Computed values

We ran DFT (PBE) on ordered MnS₀.₅Se₀.₅ (space group P6̄m2, hexagonal) and found that its magnetic moment is 0.00 μB per atom.

When ordered In₀.₅Ga₀.₅P (space group Cm, monoclinic) is calculated with DFT (PBE), the formation energy is -0.31 eV per atom.

When Al1 Cs1 O4 Si1 (space group P6₃, hexagonal) is calculated with SevenNet-l3i5 (machine-learned potential), the bulk modulus is 67 GPa. Measurements on Al1 Cs1 O4 Si1 (Pna21) find a bulk modulus of 42 GPa (293 K, synchrotron powder diffraction to 10 GPa).

When Mg1 S1 (space group P6₃mc, hexagonal) (at p = 6 GPa) is calculated with DFT (PBEsol), the volume is 20.7 Å³ per atom. In the lab, Mg1 S1 (Fm-3m) at ambient pressure shows a volume of 17.61 Å³/atom (diffraction).

When tetragonal K2SnCl6 (space group P4/mnc) (-3% uniaxial strain along [001]) is calculated with DFT (r2SCAN), the volume is 27.7 Å³ per atom. Experiment gives unstrained K2SnCl6 (P4/mnc) a volume of 27.61 Å³/atom (diffraction).

We ran PBE+D3(BJ) on Al2 B2 N3 P1 (space group Pmm2, orthorhombic) and found that its hole mass (harmonic mean over directions) is 1.197 m_e.

When C54 TiSi2 (space group Fddd) is calculated with DFT (PBE), the lattice constant a is 4.812 Å, the lattice constant b is 8.277 Å, the lattice constant c is 8.568 Å, the density is 4.050 g/cm³, the mean distance to the nearest neighbour is 2.544 Å and the shortest distance from Si to its first shell of neighbours is 2.536 Å. In the lab, it shows a = 4.8, b = 8.27, c = 8.55 Å (quoted from Rosenkranz and Frommeyer, on the paper's own axes) and a density of 4.15 g/cm³ (orthorhombic, theoretical density).

When Pb5SSe4 (space group Immm) (+1.2% uniaxial strain along [001]) is calculated with DFT (PBE), the hole mass (harmonic mean over directions) is 0.139 m_e, the energy relative to the unstrained cell is 0.718 meV/atom and the uniaxial stress, positive in tension is 0.666 GPa.

When Ge1 Si1 Sn1 (space group Imm2, orthorhombic) (-0.8% equibiaxial strain in (100)) is calculated with GFN1-xTB (tight binding), the volume is 25.5 Å³ per atom.

When macedonite (PbTiO₃) is calculated with DFT (PBEsol) (remark: doubtful), the electron effective mass is 0.81 electron masses.

When AgYO2 (space group P63/mmc) (-1.5% biaxial strain in the (11-20) plane) is calculated with DFT (PBEsol), the energy relative to the unstrained cell is 5.906 meV/atom and the mean in-plane stress, positive in tension is -3.796 GPa.

We ran DFT (PBE) on TiMoSe4 (space group P2/m) (remark: doubtful) and found that its density of states at the Fermi level is 0.593 states/eV per atom.

We ran DFT (PBE) on Pb3 Se1 Si1 (space group P3m1, trigonal) and found that its volume is 31.5 Å³ per atom.

When NaLiTa2S6 (space group Cmmm) is calculated with DFT (r2SCAN), the density of states within about 0.2 eV of the Fermi level is 0.153 states/eV per atom.

When Mo4SSe7 (space group Pm) (+2.4% uniaxial strain along [100]) is calculated with rev-vdW-DF2, the calculated smallest direct gap is 1.110 eV.

When Mg1 O3 Zn2 (space group Cm, monoclinic) (Cm ordering, 50% unlike pairs) is calculated with rigid-ion Morse (force field), the energy relative to the Cm order with 44% unlike pairs is -0.537 meV/atom.

When B1 N3 Sc2 (space group P4/mmm, tetragonal) is calculated with DFT (PBEsol) (remark: without LO-TO splitting), the highest zone-center phonon is 926 cm⁻¹.

We ran PET-OMat-S (machine-learned potential) on ordered Ba₀.₅Sr₀.₅HfO₃ (space group P4/mmm, tetragonal) and found that its volume is 14.5 Å³ per atom.

We ran PET-OMAD-S (machine-learned potential) on Al1 N3 Sc2 (space group I4/mmm, tetragonal) and found that its formation energy is -1.75 eV per atom.

We ran DFT (PBEsol) on ordered Si₀.₂₅Ge₀.₇₅ (space group P6̄m2, hexagonal) (uniaxial strain ∥ [11̄00]: -1%) and found that its energy relative to the unstrained cell is 0.873 meV/atom and its uniaxial stress, positive in tension is -1.206 GPa.

We ran PET-OMat-S (machine-learned potential) on Au1 O2 Sc1 (space group R3̄m, rhombohedral) (remark: without LO-TO splitting) and found that its highest zone-center phonon is 633 cm⁻¹.

When ZrVC2 (space group R-3m) is calculated with PET-OMat-S (machine-learned potential), the volume is 10.9 Å³ per atom.

When Hf2 O6 Pb1 Sr1 (space group Pmm2, orthorhombic) is calculated with MACE-MPA-0 (machine-learned potential), the lowest optical phonon at the zone centre (negative if imaginary) is 38.17 cm⁻¹.

When Ba2 O6 Sn1 Ti1 (space group P4/mmm, tetragonal) is calculated with DFT (PBEsol), the formation energy is -2.76 eV per atom.

When K1 La1 Te2 (space group R3̄m, rhombohedral) (uniaxial strain ∥ [11̄00]: -3%) is calculated with DFT (PBEsol), the lowest optical phonon at the zone centre (negative if imaginary) is 88.14 cm⁻¹, the mean electronic relative permittivity is 6.625 and the long-wavelength refractive index (mean over directions) is 2.574.

We ran DFT (PBEsol) on ordered Sc₀.₈₇₅In₀.₁₂₅N (space group C2/m, monoclinic) (-1% equibiaxial strain in (010)) and found that its hole mass (harmonic mean over directions) is 0.379 m_e.

We ran DFT (r2SCAN) on MnNbO4 (space group P2/c) (remark: not the ground state) and found that its density is 5.384 g/cm³, its mean distance to the nearest neighbour is 1.919 Å, its lattice constant a is 4.654 Å, its lattice constant b is 5.671 Å, its lattice constant c is 4.952 Å and its β of the conventional cell is 91.23 °. Measurements on MnNbO4 (rutile, P42/mnm) find a density of 5.02 g/cm³ (293 K, pycnometry).

We ran DFT (PBEsol) on Cl6 Cs1 Ge2 Tl1 (space group P4/mmm, tetragonal) (remark: doubtful: the result may have an error that comes from the set-up or the analysis) and found that its electron effective mass is 0.12 electron masses.

When ordered ScTa₀.₅Nb₀.₅O₄ (space group P2, monoclinic) (uniaxial strain ∥ [100]: +1.2%) is calculated with DFT (PBEsol), the volume is 11.6 Å³ per atom.

When akimotoite (MgSiO₃) ((0001) biaxial strain, ε∥ = +3%, ε⊥ = 0) is calculated with GLLB-SC, the calculated band gap is 8.85 eV. Measurements on unstrained MgSiO3 (enstatite, Pbca) find a band gap of 8.8 eV (300 K, normal-incidence specular reflectance).

When ordered In₀.₂₅Ga₀.₃₇₅Al₀.₃₇₅N (space group Pm, monoclinic) ((001) biaxial strain, ε∥ = -3%, ε⊥ = 0) is calculated with mBJ, the calculated smallest direct gap is 1.974 eV.

When β-FeB (-1% equibiaxial strain in (001)) is calculated with DFT (PBE), the density of states within about 0.2 eV of the Fermi level is 0.801 states/eV per atom, the spin polarisation near the Fermi level is -72.44 %, the largest spin moment on one atom is 1.220 μB, the energy relative to the unstrained cell is 2.617 meV/atom and the mean in-plane stress, positive in tension is -5.135 GPa. Measurements on unstrained FeB (Pnma) find an ordered moment of 1.1 μB (for Fe, 4 K, magnetisation).